Q: What does GGA-PBEsol give for WCo2Ga (P4/mmm)?
A: The calculated energy band gap is 0.00 eV.

Q: What does GGA-PBEsol give for MoZn8 (I4/mmm) (on the lattice of MoPd8) (remark: without LO-TO splitting)?
A: The top zone-centre optical mode is 181 cm⁻¹.

Task: estimate the SevenNet-0 (machine-learned potential) result for Sn4SiGe5 (Cm).
Answer: ΔHf 0.06 eV per atom

Task: estimate the PET-MAD-S 1.6 (machine-learned potential) result for TiTaRuAl (Pmmm) (remark: doubtful: it relaxed to a cell whose proportions differ from the given one's by over 8%).
Answer: Voigt–Reuss–Hill shear modulus 70.97 GPa, Hill-averaged Young's modulus 186.9 GPa, Poisson's ratio νH in the Hill approximation 0.317, polycrystalline P-wave velocity 5.235 km s⁻¹, shear sound speed (polycrystalline) 2.711 km s⁻¹ and Debye temperature from elastic wave velocities 363.6 K

Task: estimate the r2SCAN meta-GGA result for TiZrWN3 (P-6).
Answer: product of resistivity and electron mean free path along the c direction 18.25 10⁻¹⁶ Ω m²

Task: estimate the HSE06 hybrid DFT result for ScNi5 (Cmmm).
Answer: net magnetic moment μ 0.49 μ_B/atom

Task: estimate the WC result for LaBi2O4Br (P4/mmm) (+1.6% uniaxial strain along [100], other dimensions held).
Answer: calculated minimum vertical band gap 1.200 eV

Q: What does DD-r²SCANH give for CsKAgSb (P2_1/m) (-2.4% biaxial strain in the (001) plane)?
A: The calculated energy band gap is 1.96 eV.

Task: estimate the HSE06 hybrid DFT result for PdAuAgIn2 (P3m1) (remark: without LO-TO splitting).
Answer: top zone-centre optical mode 186 cm⁻¹

Task: estimate the HSE06 hybrid DFT result for SnCGeSi5 (Pmm2) (+4.5% shear strain between [001] and [010]) (remark: without LO-TO splitting).
Answer: top zone-centre optical mode 696 cm⁻¹

Measurements on SnSe (Pnma) find a formation enthalpy of -21.7 kcal/mol (298 K, hot-zone calorimetry).
Q: What does rev-vdW-DF2 give for SnSe (Cmc2_1)?
A: The ΔHf is -0.47 eV per atom.

When GeAs (C2/m) is measured, the highest zone-centre phonon is 308 cm⁻¹ (single crystal, polarized Raman).
Q: What does GAM give for GeAs (I4mm) (remark: without LO-TO splitting)?
A: The top zone-centre optical mode is 223 cm⁻¹.

Q: What does MACE-MPA-0 (machine-learned potential) give for PdCu2 (C2/m) (+2.4% uniaxial strain along [100], other dimensions held)?
A: The lowest zone-center optical phonon frequency (negative if imaginary) is 93.80 cm⁻¹.

Task: estimate the HSE06 hybrid DFT result for Mg3Rh3In (R-3m).
Answer: density of states within about 0.2 eV of the Fermi energy 0.211 states/eV per atom

Q: What does PET-MAD-S 1.6 (machine-learned potential) give for BaPdCdGa (R3m)?
A: The volume is 26.4 A^3/atom.

Q: What does CHGNet 0.3.0 (machine-learned potential) give for Ti2AlN (P6_3/mmc) (-1% biaxial strain in the (0001) plane) (remark: without LO-TO splitting)?
A: The top zone-centre optical mode is 533 cm⁻¹.